First-principles data

With RPA@r2SCAN, we obtain for rock-salt CaO (Fm-3m, cubic) an E$_{form}$ of -3.2 eV per atom. Experimentally, CaO (Fm-3m) has a formation enthalpy of -635 kJ/mol, or -3.29 eV/atom (298 K, Kubaschewski thermochemical tables).
Calculations on SnCdS$_2$ (Pmmm, orthorhombic) with rev-vdW-DF2 (remark: doubtful: it includes the strain energy of another functional's geometry) yield an E$_{form}$ of -0.6 eV per atom.
Calculations on LiCd$_2$GaS$_4$ (I-42m, tetragonal) with SevenNet-0 (machine-learned potential) yield an E$_{form}$ of -0.8 eV per atom.
Calculations on Pt$_2$Fe$_5$Pd (I4/mmm, tetragonal) with r²SCAN yield an E$_{form}$ of -0.2 eV per atom.
With mBEEF, we obtain for LuAuO$_2$ (P6$_3$/mmc, hexagonal) an E$_{form}$ of -2.4 eV per atom.
With rev-vdW-DF2, we obtain for LiScAgAl (F-43m, cubic) an E$_{form}$ of -0.3 eV per atom.
With GGA-PBEsol, we obtain for ordered Mg$_{0.25}$Cd$_{0.25}$Hg$_{0.5}$S (Pm, monoclinic) an E$_{form}$ of -0.6 eV per atom.
With rMS-RPBEl, we obtain for Mg$_2$MoO$_5$ (Cmcm, orthorhombic) an E$_{form}$ of -2.2 eV per atom.
With RPA@PBEsol, we obtain for TiIrPtAu (Pmmm, orthorhombic) (remark: doubtful: it includes the strain energy of another functional's geometry) an E$_{form}$ of -0.6 eV per atom.
Calculations on Zn$_3$SnTe$_4$ (I-42m, tetragonal) with AM05 yield an E$_{form}$ of -0.2 eV per atom.
Calculations on H4SnN2F2 (C2/m) with RPA@r2SCAN yield an E$_{form}$ of -1.0 eV per atom.
Calculations on Ir2CuAl (P4/mmm) with AM05 yield an E$_{form}$ of -0.4 eV per atom.